CrFe3S6 (R-3) by DFT (PBEsol) => cell volume per atom 14.0 A^3/atom
MoW₈ (I4/mmm) by GFN1-xTB (tight binding) => cell volume per atom 17.2 A^3/atom
Sr₂ZrPtO₆ (I4/m) by DFT (PBEsol) => heat of formation -2.54 eV/atom
SnGeTe₂ (R-3m) by DFT (r2SCAN) => unit-cell parameter a 4.357 Å, lattice parameter c 42.89 Å, density ρ 6.310 g/cm^3, mean nearest-neighbour distance 3.070 Å
Au₄InSn₂Sb (I4/mmm) by vdW-DF2 => heat of formation -0.19 eV/atom
Ta₇Fe₆ (R-3m) by v2-sregTM => magnetization M 0.56 μB/atom
YSc₂Pd₃ (P4/mmm), ε_biax = -0.8% in the (001) plane by PET-MAD-S 1.6 (machine-learned potential) => cell volume per atom 18.9 A^3/atom
SnHfMoS₆ (P3m1), P = 4 GPa by HISS => calculated energy band gap 0.00 eV
WFe₂Ni (P4/mmm) by DFT (r2SCAN) => calculated energy band gap 0.00 eV
Tl2Ga2SeTe3 (Fmm2) by DFT (PBEsol) => density ρ 7.380 g/cm^3, mean nearest-neighbour distance 2.749 Å, unit-cell parameter a 6.660 Å, lattice constant b 11.61 Å, lattice parameter c 11.76 Å, Tl-site bond length averaged over the 10 nearest neighbours 3.455 Å
PbNiBiF (P4/nmm), uniaxially strained by +1.5% along [001], zero transverse strain by DFT (LDA) (remark: doubtful: the k-mesh, or the interpolation on it, may be too coarse) => electronic density of states near the Fermi level (within about 0.2 eV) 0.645 states/eV per atom
PuSb (Fm-3m), +0.75% biaxial strain in the (001) plane by mBEEF => magnetization M 2.51 μB/atom [experiment: unstrained PuSb (Fm-3m): net moment = 0.335 μB/atom (by magnetisation measurements)]
Na5InF8 (R-3m), started as C2/m by DFT (PBEsol) => cell volume per atom 15.0 A^3/atom
RuPt4NiGe4 (Amm2) by HSE12s => cell volume per atom 15.1 A^3/atom
BaAg₂CuF₈ (I-4), P = 5 GPa by DFT (r2SCAN) => unit-cell parameter a 5.876 Å, lattice parameter c 9.029 Å, density ρ 6.058 g/cm^3, mean nearest-neighbour distance 2.020 Å, minimum first-shell distance around F 1.901 Å, longest F bond length in the first coordination shell 1.936 Å
ScCrC₂ (P4/nmm) by mBEEF => cell volume per atom 10.4 A^3/atom
LuFeGe₂ (Cmcm), ε_biax = -4.5% in the (001) plane by hybrid DFT (HSE06) => calculated energy band gap 0.00 eV
K₂LaSbTe₃S (Pm) by DFT (r2SCAN) (remark: doubtful) => hole conductivity effective mass (directional harmonic mean) 1.086 m_e
NaZnAs (P6₃/mmc) by SevenNet-l3i5 (machine-learned potential) => cell volume per atom 22.5 A^3/atom
Fe₄Pt₄Ni (I4/mmm) by SevenNet-0 (machine-learned potential) => heat of formation -0.09 eV/atom
GeH₂Cl₂ (C2/m) by hybrid DFT (HSE06) => calculated Eg (direct) 3.998 eV
YAuOS (Cmme) by GLLB-SC => average electron effective mass 2.11 m_e
Bi₂OS₂ (P4/nmm) by rev-vdW-DF2 => calculated energy band gap 0.88 eV [experiment: optical gap = 0.99 eV (from a Tauc plot that assumes a direct transition, at an unstated temperature, by diffuse reflectance, on a powder)]
UNiSn₅ (P4/mmm) by DFT (LDA) => heat of formation -0.06 eV/atom
MnPdP (P-62m) by DFT (PBEsol) (remark: not the ground state) => electronic density of states near the Fermi level (within about 0.2 eV) 0.711 states/eV per atom, electron spin polarization in an energy window around EF -18.18 %, Voigt–Reuss–Hill shear modulus 39.97 GPa, modulus of elasticity (Hill average) 107.8 GPa, elastic constant C11 181.0 GPa, elastic constant C12 136.1 GPa
Ba₃As₂Bi (P-62m) by DFT (PBEsol) (remark: without LO-TO splitting) => maximum zone-center phonon frequency (no LO-TO splitting) 185 cm^-1
Cd5SeTe4 (I-4m2) by DFT (PBEsol) (remark: without LO-TO splitting) => maximum zone-center phonon frequency (no LO-TO splitting) 170 cm^-1
layered LiCrO2 (R-3m), -0.8% uniaxial strain along [0001] by MACE-MPA-0 (machine-learned potential) (remark: not the ground state) => E_strained − E_unstrained 0.315 meV per atom, uniaxial stress σ (positive in tension) -1.335 GPa
Ca₅CrNi₂O₈ (P4/mmm) by DFT (PBEsol) => magnetization M 0.40 μB/atom
TlCdCrF₆ (P312) by vdW-DF2 => magnetization M 0.33 μB/atom
CS2 (R-3m) by rVV10 => elastic constant C44 1.33 GPa
Ba₂BiTaO₆ (R-3), P = 6 GPa by GW (G0W0 from PBEsol) => calculated energy band gap 3.43 eV [experiment: Ba2BiTaO6 (R-3): band gap = 3.2 eV (film, 40 nm, optical absorption)]